First-principles data

At the r2SCAN level, CrMn4Cu2Al5Si6 [P4mm] shows a shear modulus of 118 GPa and a Young's modulus of 289 GPa.
At the r2SCAN level, LuAgMg2S4 [Cmmm] shows a density of 4.93 g/cm³, an energy above competing phases of 54 meV/atom and a cohesive energy of 4.35 eV/atom.
According to Meep, on r2SCAN with the gap of HSE06, SrMg2N2 [P-3m1] (gap: HSE06, wavelength: 197, period: 100, width: 30, height: 150) has a wire-grid extinction ratio at 197 nm of 44.9 dB and a wire-grid transmittance at 197 nm of 28 %.
According to r2SCAN+U, SrNi6Al6TiO18 [R-3] has an energy of formation of -2.53 eV/atom.
At the r2SCAN level, ZnGaAsS [R3m] shows a density of 4.72 g/cm³, an energy above competing phases of 40 meV/atom and a cohesive energy of 3.21 eV/atom.
According to r2SCAN, olivine iron germanium sulfide has a volume of 18.7 Å³/atom.
At the r2SCAN level, LiCuPo [F-43m] shows a volume of 20.8 Å³/atom.
According to r2SCAN, scandium oxide [Pna21] (remark: without LO-TO splitting) has a top optical phonon of 764 cm-1. Measurements on Sc2O3 (Ia-3) find a highest zone-centre phonon of 669 cm⁻¹ (powder, Raman).
According to r2SCAN+rVV10, scandium monoboride [R-3m] has a bulk modulus of 118 GPa.
According to PBEsol, ScTi4N4 [I4/m] has a shear modulus of 155 GPa and a Young's modulus of 379 GPa.
At the r2SCAN level, Mo4N2H [P-3m1] (spin-orbit: if heavy) shows a logarithmic mean energy of the phonons that couple in r2SCAN, with any correction for spin-orbit coupling of 25.2 meV, a London penetration depth without defects of 61 nm, a coherence length without defects in r2SCAN, with any correction for spin-orbit coupling of 1073 nm and a product of λ and the phonons' mean square energy in r2SCAN, with any correction for spin-orbit coupling of 455 meV².
At the r2SCAN+rVV10 level, Zn4Sb2Te3(110) [P21212] (remark: may be polar) shows a surface energy of 0.49 J/m2.
At the r2SCAN level, Mg8Ni3Mn2O13 [P1] shows an energy of formation of -2.38 eV/atom.
At the r2SCAN+rVV10 level, SrPtBi [P-6m2] shows a density of 9.89 g/cm³, an energy above competing phases of 42 meV/atom, a cohesive energy of 4.36 eV/atom and a states at Fermi level of 0.44 per eV per atom.
At the HSE06 with independent particles, at long wavelengths level, zinc aluminum telluride [I-4] (wavelength: 193) shows a long-wave refractive index by independent particles on HSE06's bands of 2.63 and a long-wave birefringence by independent particles on HSE06's bands of 0.004.
According to r2SCAN+rVV10, Nd3Bi2O2 [I4/mmm] has an energy of formation of -2.29 eV/atom.
According to PBEsol, Sr8Ni7H24 [Pm-3m] has a volume of 9.9 Å³/atom.
According to HSE06, Heusler Fe2TiSn [Fm-3m] has a computed band gap of 0.00 eV.
According to a fit to the RPA's screening (on r2SCAN's bands), lead tellurite [P41] has an inverse range of the screening of 1.27 Å⁻¹.
At the r2SCAN level, TaCo3 [P63/mmc] shows a computed band gap of 0.00 eV.
At the r2SCAN level, Li3MgHf8Zr4N16 [Fmm2] shows an energy of formation of -1.80 eV/atom.
At the r2SCAN level, Zr2AlC MAX phase [P63/mmc] shows a computed band gap of 0.00 eV.
At the r2SCAN+rVV10 level, TiPoTe [P3m1] shows an energy of formation of -0.69 eV/atom.
At the HSE06+D3 level, lithium telluride [P63/mmc] shows a computed band gap of 2.50 eV.